Calculated properties

* WAu4 in I4/m: r2SCAN meta-GGA volume 17.0 Å³ per atom
* Cu2Ag3Sn in Cmmm: r2SCAN meta-GGA volume 16.3 Å³ per atom
* NaPb2F5 in I4/mmm: HSE06 hybrid DFT theoretical band gap 5.23 eV
* Hf5Cd3 in P4/mmm: r2SCAN meta-GGA mean distance to the nearest neighbour 3.064 Å, lattice constant a 3.083 Å, lattice constant c 17.94 Å, mean distance from the Cd site to its first shell of neighbours 3.118 Å
* Rb2CaCl2Br2 in I4/mmm: GGA-PBEsol theoretical band gap 4.44 eV
* PdGe4 in Ccce: r2SCAN meta-GGA theoretical band gap 0.00 eV
* Ni2CoGaO6 in R3, +2% biaxial strain in the (0001) plane: GGA-PBEsol largest spin moment on one atom 1.106 μB, energy relative to the unstrained cell 8.257 meV/atom, mean in-plane stress, positive in tension 7.561 GPa
* TlGaTe2 in I4/mcm: DFT-LDA (remark: doubtful: the gap is so narrow that the bands may be crossed or inverted) theoretical band gap 0.08 eV [lab value: band gap 1.2 eV (indirect)]
* Sr3Zn4Si2 in C2/m, at 3 GPa: PET-OMat-S (machine-learned potential) volume 23.2 Å³ per atom
* Ga8TeSe4S3 in P3m1, -2.4% biaxial strain in the (0001) plane: rev-vdW-DF2 volume 23.6 Å³ per atom
* bismuth telluride in C2/m: rev-vdW-DF2 (remark: doubtful: it relaxed to a cell whose proportions differ from the given one's by over 8%) hole mass (harmonic mean over directions) 0.200 m_e, shear modulus (Hill average) 12.29 GPa, Young's modulus (Hill average) 32.02 GPa, elastic constant C11 54.50 GPa, elastic constant C12 19.86 GPa [lab value: Bi2Te3 (R-3m): hole mass 0.21 m_e (300 K), shear modulus 18 GPa (polycrystal, 300 K, resonant ultrasound), Young's modulus 32 GPa]
* Ta12AlSi5C6 in P-62m: OFR2 density of states within about 0.4 eV of the Fermi level 0.351 states/eV per atom